First-principles data

AgNiSc2 (#225) by RPA@r2SCAN -> formation energy -0.3 eV/atom
cubic ZrO2 (#225) by r²SCAN -> V/N 11 Å³ per atom [experiment: volume 10.99 Å³/atom (diffraction)]
PbAgBr3 (#6) by r2SCAN+rVV10 -> V/N 35 Å³ per atom
MnPtCo2Cu2 (#123) by MACE-MPA-0 (machine-learned potential) -> V/N 13 Å³ per atom
Sc3YAs3S (#38) by LDA (remark: doubtful: it includes the strain energy of another functional's geometry) -> formation energy -1.7 eV/atom
HfZrCu2 (P4mm) by HSE06 -> lowest zone-centre optic mode frequency (negative when imaginary) 126.6 cm⁻¹
B2 ScRu (Pm-3m) by PET-OMAD-S (machine-learned potential) -> V/N 16 Å³ per atom [experiment: volume 16.43 Å³/atom (diffraction)]
Li2KSbSe2S2 (#42) by r²SCAN -> reciprocal of the direction-averaged inverse hole effective mass 1.497 m0, ω_max(Γ) of the simulation cell 376.1 cm⁻¹, ΔH_mix relative to KLi2SbSe4 (I-42m) and KLi2SbS4 (I-42m) 5.487 meV atom⁻¹
ZnRhSc2 (#225) by PBEsol -> B0 115 GPa
Ga2ScLa (#123) by HSE06 (remark: without LO-TO splitting) -> highest phonon wavenumber at q = 0 (without LO–TO splitting) 205 cm⁻¹
Na2BF5 (#141) by r2SCAN+D3(BJ) -> CBM effective mass 0.64 m0
L12 Pt3In (Pm-3m), +1.5% uniaxial strain along [111] by PBEsol -> V/N 16 Å³ per atom [experiment: unstrained Pt3In (Pm-3m): volume 15.86 Å³/atom (diffraction)]